DFT results

BaPt2Cu3 (P6/mmm) | PBEsol | cell volume per atom: 17.3 Å³ per atom
V2MoAu (P4/mmm) | r²SCAN | cell volume per atom: 14.8 Å³ per atom
L12 ZrPt3 (Pm-3m) | rSCAN | cell volume per atom: 16.3 Å³ per atom; vs measured: volume = 15.88 Å³/atom (diffraction)
RbScSe2 (R-3m) | LDA | cell volume per atom: 25.6 Å³ per atom